DFT results

CdSr2Sb2 (space group No. 36), +0.5% uniaxial strain parallel to [001]
functional: hybrid DFT (HSE06)
computed smallest valence-to-conduction band gap at the same k-point: 1.270 eV
energy relative to the unstrained structure: 0.067 meV/atom
uniaxial normal stress (compression negative): 0.128 GPa

MgHfN2 (space group I41/amd)
functional: TASK
computed smallest valence-to-conduction band gap at the same k-point: 1.726 eV

ordered Ga0.5Al0.5P0.75Sb0.25 (space group No. 156)
functional: PBE0
computed smallest valence-to-conduction band gap at the same k-point: 1.135 eV

ordered Cd0.25Hg0.5Zn0.25Te0.25S0.75 (space group No. 38), +2.25% [010]/[001] shear strain
functional: hybrid DFT (HSE06)
computed smallest valence-to-conduction band gap at the same k-point: 0.900 eV
energy relative to the unstrained structure: 1.260 meV/atom
shear stress τ: 0.664 GPa

famatinite Cu3SbS4 (space group I-42m), +1.6% biaxial strain in the (100) plane
functional: hybrid DFT (HSE06)
remark: doubtful
computed smallest valence-to-conduction band gap at the same k-point: 0.750 eV
experiment: unstrained Cu3SbS4 (famatinite, I-42m): band gap 0.74 eV (298 K)

hexagonal perovskite NiBaO3, -3% uniaxial strain parallel to [0001]
functional: DFT (LDA)
computed smallest valence-to-conduction band gap at the same k-point: 1.017 eV

ordered Ba2BO3Br0.5Cl0.5 (space group No. 156)
functional: r2SCAN+D3(BJ)-ATM
computed smallest valence-to-conduction band gap at the same k-point: 3.934 eV

CdZn3Se4 (space group R3m), +2.4% biaxial strain in the (11-20) plane, other dimensions held
functional: DFT (PBEsol)
computed smallest valence-to-conduction band gap at the same k-point: 0.566 eV
experiment: CdZn3Se4 (alloy, F-43m): band gap 2.46 eV (film, 15 K, photoluminescence)

tetragonal zircon BiVO4 (space group I41/amd), +0.8% uniaxial strain along [100]
functional: PBE0
computed smallest valence-to-conduction band gap at the same k-point: 4.636 eV
energy relative to the unstrained structure: 0.450 meV/atom
uniaxial normal stress (compression negative): 1.237 GPa

In3CuP2Te2 (space group No. 115)
functional: HISS
computed smallest valence-to-conduction band gap at the same k-point: 1.240 eV
hole eff. mass (directional harmonic avg.): 0.226 m0

RbK5P2 (space group P3m1), +1.5% biaxial strain in the (0001) plane
functional: WC
computed smallest valence-to-conduction band gap at the same k-point: 0.246 eV

Zn2Hg2SeS3 (space group P1), on the lattice of Zn2Cd2SeS3
functional: hybrid DFT (HSE06)
computed smallest valence-to-conduction band gap at the same k-point: 1.300 eV